[SCAN] hexagonal ordered Hf0.25Zr0.75N (P-6m2) (remark: doubtful: the k-mesh, or the interpolation on it, may be too coarse): average DOS within approximately ±0.2 eV of the Fermi level = 0.260 states/eV per atom
[PBEsol] trigonal Al2InN3 (P3m1), with the lattice vectors of GaAl2N3: computed band gap = 1.49 eV
[PBE] PdNi3Si4 (Pm): average DOS within approximately ±0.2 eV of the Fermi level = 0.288 states/eV per atom
[vdW-DF-cx] cubic ZnSO4 (zinc sulfate) (F-43m), under 3 GPa: volume = 19.3 Å3/atom; vs measured: ZnSO4 (Pnma) at ambient pressure: volume 11.48 Å³/atom (diffraction)
[LDA] CdMnS2 (Cm): total magnetic moment per atom = 0.00 μ_B/atom
[r²SCAN] CaBi2Pb (P4/mmm), +0.5% uniaxial strain along [100]: average DOS within approximately ±0.2 eV of the Fermi level = 0.522 states/eV per atom, average Fermi velocity = 7.357 10⁵ m/s, strain energy per atom = 0.052 meV per atom, stress along the uniaxial loading direction (positive for tension) = 0.108 GPa
[PBE] orthorhombic OsPSb (Pmn2_1): formation energy from the elements = -0.22 eV/atom
[MACE-MPA-0 (machine-learned potential)] B-type Sc2O3 (C2/m): volume = 11.4 Å3/atom; vs measured: Sc2O3 (Ia-3): volume 11.89 Å³/atom (296 K, diffraction)
[GLLB-SC] rhombohedral Cd3SSe2 (R3), under biaxial strain of +3% in the (0001) plane, other dimensions fixed: hole conductivity effective mass (directional harmonic mean) = 0.303 m₀
[r²SCAN] ZrTi2N3 (I4/mmm), -1% biaxial strain in the (001) plane: average DOS within approximately ±0.2 eV of the Fermi level = 0.369 states/eV per atom, strain energy per atom = 4.347 meV per atom, mean biaxial stress (tension positive) = -6.890 GPa
[LDA] rhombohedral CuAg2Co (R3m), [0001] axis strained uniaxially by -1%: total magnetic moment per atom = 0.38 μ_B/atom
[r²SCAN] trigonal ordered Hf1.5Zr1.5C2 (P3m1), with the lattice vectors of Hf3Ti3C4: average DOS within approximately ±0.2 eV of the Fermi level = 0.198 states/eV per atom
[PET-OMAD-S (machine-learned potential)] vacancy-ordered double perovskite cesium hafnium iodide, under biaxial strain of +1% in the (110) plane: volume = 42.9 Å3/atom; vs measured: unstrained Cs2HfI6 (Fm-3m): volume 43.46 Å³/atom (diffraction)
[MACE-MPA-0 (machine-learned potential)] TaMn2 (P63/mmc), -1% biaxial strain in the (10-10) plane: strain energy per atom = 2.206 meV per atom, mean biaxial stress (tension positive) = -2.756 GPa
[BLYP] cesium silver antimony chloride double perovskite, applied [110]–[001] shear of +1.8% (remark: doubtful): m_e* = 0.37 m₀
[PBEsol] trigonal NiWMo (P3m1): average DOS within approximately ±0.2 eV of the Fermi level = 1.069 states/eV per atom, average Fermi velocity = 3.471 10⁵ m/s, orientationally averaged unscreened plasma frequency = 5.912 eV, intraband plasma energy for polarisation parallel to the basal plane = 6.859 eV, unscreened plasma frequency along c = 3.280 eV, ρ × λ (directional average) = 7.652 10⁻¹⁶ Ω m²